compound; space group; case; theory; remark; result; measured
PdPt3Ge2Si2; Pm, no. 6; biaxially strained by -1.2% in the (001) plane; DFT (PBE); -; "distance from Si to its farthest first-shell neighbor 2.937 Å; out-of-plane strain normal to (001) 1.273 %"; -
iridium(IV) oxide; P42/mnm, no. 136; biaxially strained by +1.5% in the (001) plane; DFT (PBEsol); -; average volume per atom 10.8 Å3/atom; unstrained IrO2 (P42/mnm): volume 10.68 Å³/atom (diffraction)
Ti2V2Si3Pd; Pm; -; PET-OMat-S (machine-learned potential); -; lowest ω_opt(Γ) (< 0 if imaginary) 99.62 cm⁻¹; -
In; I4/mmm; -; DFT (PBE); -; "electronic density of states near the Fermi level (within about 0.2 eV) 0.469 states/eV per atom; Fermi-surface average of vF 14.33 10⁵ m/s"; -
Nb4BCO2; P-3m1; -; SevenNet-0 (machine-learned potential); -; "elastic constant C11 361.3 GPa; elastic constant C12 239.1 GPa; elastic constant C13 226.6 GPa; elastic constant C33 459.8 GPa; elastic constant C44 -10.21 GPa"; -
lead niobate; R3, no. 146; biaxially strained by +1% in the (0001) plane; GLLB-SC; doubtful; average electron effective mass 4.62 m_e; -
RbCaInP2; P-4m2; +1.2% biaxial strain in the (001) plane; GW (G0W0 from PBE); -; computed smallest valence-to-conduction band gap at the same k-point 1.622 eV; -
TiTaCN; P4/mmm, no. 123; -; PET-MAD-S 1.6 (machine-learned potential); -; average volume per atom 10.4 Å3/atom; -
ordered Hf0.5Zr0.5Se2; C2/m, no. 12; +1.5% equibiaxial strain in (100), other strain components zero; PBE+D3(BJ); without LO-TO splitting; highest phonon wavenumber at q = 0 (without LO–TO splitting) 229 cm⁻¹; -
InLiH2F2; R3m, no. 160; -; mBJ; -; average electron effective mass 0.74 m_e; -
B1 zinc monoxide; -; biaxially strained by +1% in the (001) plane; DFT (PBEsol); -; "crystal density 6.865 g cm⁻³; average nearest-neighbor distance 2.113 Å; shortest O–neighbor distance in the first coordination shell 2.113 Å; distance from O to its farthest first-shell neighbor 2.158 Å; out-of-plane strain normal to (001) -1.148 %"; unstrained ZnO (rock salt, Fm-3m): density 6.91 g/cm³
CoPtNi4Cu2; P3m1, no. 156; at p = 5 GPa; CHGNet 0.3.0 (machine-learned potential); -; average volume per atom 11.6 Å3/atom; -
lithium metaniobate; C2/m, no. 12; uniaxial strain ε = -0.8% along [010]; DFT-LDA; doubtful; orientationally averaged effective hole mass (harmonic average) 1.380 m_e; -
Cu4In3ScO8; P2/m, no. 10; -; DFT (PBEsol); -; lowest ω_opt(Γ) (< 0 if imaginary) 30.75 cm⁻¹; -
ordered Sn0.5Ge0.5S0.25Se0.75; Pm, no. 6; at p = 1.5 GPa; r2SCAN+rVV10; -; average volume per atom 23.8 Å3/atom; -
ZrVF6; Fm-3m, no. 225; -; PBE+U; -; magnetic moment 0.38 Bohr magnetons per atom; -